{"formula": "Lu2IClBr4", "sg": "P1", "xc": "PET-OMat-S+D3(BJ) (machine-learned potential)", "GH [GPa]": 6.23, "polycrystalline Young's modulus (Hill) [GPa]": 15.95, "Poisson's ratio (Hill)": 0.280}
{"formula": "CaMg3AsSe2Cl", "sg": "Immm", "xc": "PBE0", "GH [GPa]": 32.30, "polycrystalline Young's modulus (Hill) [GPa]": 79.77, "max. Γ phonon freq. (computed cell) [cm^-1]": 287.2, "ΔE_mix vs. I4/mmm Ca4AsSe2Cl and I4/mmm Mg4AsSe2Cl [meV per atom]": 24.16, "Poisson's ratio (Hill)": 0.235, "aggregate compressional wave velocity VP [km s⁻¹]": 5.127}
{"formula": "Nb4InSiC2", "sg": "P-6m2", "xc": "MACE-MPA-0 (machine-learned potential)", "GH [GPa]": 81.09, "polycrystalline Young's modulus (Hill) [GPa]": 209.1, "C11 [GPa]": 258.8, "C12 [GPa]": 105.4, "C13 [GPa]": 125.0, "C33 [GPa]": 263.7}
{"formula": "BiPTe2S", "sg": "P2/m", "xc": "rVV10", "GH [GPa]": 19.65, "polycrystalline Young's modulus (Hill) [GPa]": 49.55, "Poisson's ratio (Hill)": 0.261}
{"formula": "Rb2PbCd2Se4", "sg": "C2/m", "xc": "PET-OMat-S+D3(BJ) (machine-learned potential)", "GH [GPa]": 14.02, "polycrystalline Young's modulus (Hill) [GPa]": 35.64, "Poisson's ratio (Hill)": 0.271, "aggregate compressional wave velocity VP [km s⁻¹]": 2.844, "isotropic aggregate VS [km s⁻¹]": 1.594, "Debye characteristic temperature from elastic data [K]": 168.7}
{"formula": "CaZrP", "sg": "P4/nmm", "xc": "PET-MAD-S 1.6 (machine-learned potential)", "GH [GPa]": 48.98, "polycrystalline Young's modulus (Hill) [GPa]": 121.4, "C11 [GPa]": 130.5, "C12 [GPa]": 67.95, "C13 [GPa]": 40.81, "C33 [GPa]": 138.6}
{"formula": "L12 VPd3", "measured": "VPd3 (I4/mmm): shear modulus = 75.5 GPa (ultrasonic sound velocities at 10 MHz)", "xc": "SevenNet-0 (machine-learned potential)", "remark": "not the ground state", "GH [GPa]": 56.99, "polycrystalline Young's modulus (Hill) [GPa]": 152.7, "C11 [GPa]": 202.6, "C12 [GPa]": 137.4, "C44 [GPa]": 82.83, "Poisson's ratio (Hill)": 0.340}
{"formula": "Ti5Ir", "sg": "Cmmm", "xc": "PET-OMAD-S (machine-learned potential)", "GH [GPa]": 47.78, "polycrystalline Young's modulus (Hill) [GPa]": 127.3, "Poisson's ratio (Hill)": 0.332, "aggregate compressional wave velocity VP [km s⁻¹]": 4.997, "isotropic aggregate VS [km s⁻¹]": 2.506, "Debye characteristic temperature from elastic data [K]": 334.2}
{"formula": "InAu2AsS4", "sg": "P1", "xc": "DFT-r2SCAN", "GH [GPa]": 8.26, "polycrystalline Young's modulus (Hill) [GPa]": 21.25, "Poisson's ratio (Hill)": 0.286, "aggregate compressional wave velocity VP [km s⁻¹]": 2.214, "isotropic aggregate VS [km s⁻¹]": 1.212}
{"formula": "Pd8NiPt", "sg": "Cmmm", "xc": "PET-OMat-S (machine-learned potential)", "GH [GPa]": 46.27, "polycrystalline Young's modulus (Hill) [GPa]": 127.1, "max. Γ phonon freq. (computed cell) [cm^-1]": 211.4, "ΔE_mix vs. I4/mmm Pd4Ni and I4/mmm Pd4Pt [meV per atom]": -0.425, "Poisson's ratio (Hill)": 0.373, "aggregate compressional wave velocity VP [km s⁻¹]": 4.315}
{"formula": "CdZn4STe4", "sg": "Imm2", "xc": "MACE-MPA-0 (machine-learned potential)", "GH [GPa]": 20.35, "polycrystalline Young's modulus (Hill) [GPa]": 53.29, "Poisson's ratio (Hill)": 0.309, "aggregate compressional wave velocity VP [km s⁻¹]": 3.743, "isotropic aggregate VS [km s⁻¹]": 1.968, "Debye characteristic temperature from elastic data [K]": 213.4}
{"formula": "CsKRb2Li4Te4", "sg": "I4mm", "xc": "DFT-PBEsol", "GH [GPa]": 10.74, "polycrystalline Young's modulus (Hill) [GPa]": 27.10, "max. Γ phonon freq. (computed cell) [cm^-1]": 320.1, "ΔE_mix vs. P4mm CsRbLi2Te2 and P4mm KRbLi2Te2 [meV per atom]": 1.637, "Poisson's ratio (Hill)": 0.262, "aggregate compressional wave velocity VP [km s⁻¹]": 2.932}
{"formula": "RuRh2Al3", "sg": "P4/mmm", "xc": "PET-OMat-S (machine-learned potential)", "GH [GPa]": 110.6, "polycrystalline Young's modulus (Hill) [GPa]": 278.1, "C11 [GPa]": 340.7, "C12 [GPa]": 113.1, "C13 [GPa]": 117.9, "C33 [GPa]": 343.9}
{"formula": "Mg3Zn2Se5", "sg": "C2/m", "xc": "MACE-MPA-0 (machine-learned potential)", "GH [GPa]": 38.17, "polycrystalline Young's modulus (Hill) [GPa]": 95.80, "Poisson's ratio (Hill)": 0.255, "aggregate compressional wave velocity VP [km s⁻¹]": 4.859, "isotropic aggregate VS [km s⁻¹]": 2.786, "Debye characteristic temperature from elastic data [K]": 338.3}
{"formula": "CdNbPt2", "sg": "P4/mmm", "xc": "PET-OMAD-S (machine-learned potential)", "GH [GPa]": 60.67, "polycrystalline Young's modulus (Hill) [GPa]": 162.0, "C11 [GPa]": 244.8, "C12 [GPa]": 103.8, "C13 [GPa]": 137.7, "C33 [GPa]": 227.4}
{"formula": "Sc3O", "sg": "R-3c", "xc": "SevenNet-0 (machine-learned potential)", "GH [GPa]": 21.40, "polycrystalline Young's modulus (Hill) [GPa]": 60.32, "C11 [GPa]": 139.3, "C12 [GPa]": 97.27, "C13 [GPa]": 89.18, "C33 [GPa]": 165.3}
{"formula": "K2CaTe2", "sg": "Ibam", "xc": "PET-OMAD-S+D3(BJ) (machine-learned potential)", "GH [GPa]": 4.79, "polycrystalline Young's modulus (Hill) [GPa]": 13.14, "Poisson's ratio (Hill)": 0.371, "aggregate compressional wave velocity VP [km s⁻¹]": 2.707, "isotropic aggregate VS [km s⁻¹]": 1.225, "Debye characteristic temperature from elastic data [K]": 121.4}
{"formula": "Sc3In2AlN6", "sg": "P2/m", "xc": "PET-OMAD-S (machine-learned potential)", "GH [GPa]": 129.2, "polycrystalline Young's modulus (Hill) [GPa]": 317.9, "Poisson's ratio (Hill)": 0.230, "aggregate compressional wave velocity VP [km s⁻¹]": 7.911, "isotropic aggregate VS [km s⁻¹]": 4.684, "Debye characteristic temperature from elastic data [K]": 691.0}
{"formula": "Ba3CaFe2O9", "sg": "P-3m1", "xc": "DFT-PBEsol", "remark": "not the ground state", "GH [GPa]": 74.08, "polycrystalline Young's modulus (Hill) [GPa]": 185.1, "C11 [GPa]": 234.8, "C12 [GPa]": 82.93, "C13 [GPa]": 72.69, "C33 [GPa]": 189.1}
{"formula": "MgCd4Se2Te3", "sg": "R3m", "xc": "PET-OMat-S (machine-learned potential)", "GH [GPa]": 13.43, "polycrystalline Young's modulus (Hill) [GPa]": 36.00, "C11 [GPa]": 59.13, "C12 [GPa]": 28.30, "C13 [GPa]": 24.76, "C33 [GPa]": 64.08}
{"formula": "Lu4S4TeSe", "sg": "C2/m", "xc": "DFT-PBEsol", "GH [GPa]": 29.77, "polycrystalline Young's modulus (Hill) [GPa]": 75.28, "max. Γ phonon freq. (computed cell) [cm^-1]": 330.3, "ΔE_mix vs. Immm Lu2S2Se and Immm Lu2S2Te [meV per atom]": 11.98, "Poisson's ratio (Hill)": 0.264, "aggregate compressional wave velocity VP [km s⁻¹]": 3.751}
{"formula": "K2TeO4", "sg": "I4/mmm", "xc": "PET-OMat-S (machine-learned potential)", "GH [GPa]": 38.18, "polycrystalline Young's modulus (Hill) [GPa]": 94.77, "C11 [GPa]": 180.3, "C12 [GPa]": 19.19, "C13 [GPa]": 23.77, "C33 [GPa]": 84.77}
{"formula": "RbNaH2I4", "sg": "I222", "xc": "MACE-MPA-0 (machine-learned potential)", "GH [GPa]": 2.50, "polycrystalline Young's modulus (Hill) [GPa]": 6.80, "Poisson's ratio (Hill)": 0.358, "aggregate compressional wave velocity VP [km s⁻¹]": 1.810, "isotropic aggregate VS [km s⁻¹]": 0.852, "Debye characteristic temperature from elastic data [K]": 85.52}
{"formula": "Ni9Cu2Ag", "sg": "C2/m", "xc": "MACE-MPA-0 (machine-learned potential)", "GH [GPa]": 73.77, "polycrystalline Young's modulus (Hill) [GPa]": 194.9, "max. Γ phonon freq. (computed cell) [cm^-1]": 274.0, "ΔE_mix vs. R-3m Ni3Cu and R-3m Ni3Ag [meV per atom]": 4.293, "Poisson's ratio (Hill)": 0.321, "aggregate compressional wave velocity VP [km s⁻¹]": 5.569}